Computed values

With MACE-MPA-0 (machine-learned potential), we obtain for RbLiTe2 in P63/mmc a lowest zone-center optical phonon frequency (negative if imaginary) of -32.12 cm-1.
With PBE, we obtain for Cr2CoGa in Fm-3m, cubic (pressurized to 6 GPa) a cell length a of 5.840 Å, a mass density of 7.757 g/cc, a ⟨d_NN⟩ of 2.529 Å, a d_min(Co–first shell) of 2.529 Å, a first-shell Co bond distance (max.) of 2.529 Å and a relative change in volume ΔV/V_0 of -3.485 %.
Calculations on CaAs2O6 in P-31m, trigonal with r2SCAN yield an average electron effective mass of 0.47 mₑ.
When ScAu2 (I4/mmm) is measured, the formation enthalpy is -250.2 kJ/mol (high-temperature direct synthesis calorimetry). With PBEsol, we obtain for ScAu2 in I4/mmm, tetragonal a ΔE_f of -0.85 eV per atom.
Experiment gives Si0.5Ge0.5 (diamond-type random alloy, Fd-3m) a highest zone-centre phonon of 490 cm⁻¹ (film, 300 K, Raman scattering). Calculations on SiGe in Ama2 (-1% uniaxial strain along [010]) with MACE-MPA-0 (machine-learned potential) (remark: without LO-TO splitting) yield an ω_max(Γ) of 400 cm-1.
With revPBE, we obtain for TiCrC2 in R-3m, rhombohedral (remark: doubtful) a calculated band-gap energy of 0.00 eV.
Calculations on ScAl3O6 in Cm, monoclinic (at the lattice parameters of ScGa3O6) with r2SCAN (remark: doubtful) yield an average electron effective mass of 0.59 mₑ.
Experiment gives unstrained ZrN (Fm-3m) a volume of 11.99 Å³/atom (diffraction). Calculations on zirconium(III) nitride in P6_3/mmc, hexagonal (-0.5% isotropic strain within the (11-20) plane) with PBEsol yield a V/N of 11.7 Å³ per atom.
With PBE, we obtain for TiSiC2 in P3m1, trigonal (-3% [0001] uniaxial strain) (remark: without LO-TO splitting) an ω_max(Γ) of 812 cm-1.
With WC, we obtain for Ni2Cu2Al in I4/mmm a calculated band-gap energy of 0.00 eV.
With MACE-MPA-0 (machine-learned potential), we obtain for LaPt4In in F-43m, cubic (+1% isotropic strain within the (001) plane) a V/N of 19.5 Å³ per atom.
When unstrained InI (Cmcm) is measured, the volume is 37.35 Å³/atom (diffraction). Calculations on indium monoiodide in Cmcm, orthorhombic (+1.6% [010] uniaxial strain) with PBEsol yield a V/N of 35.0 Å³ per atom.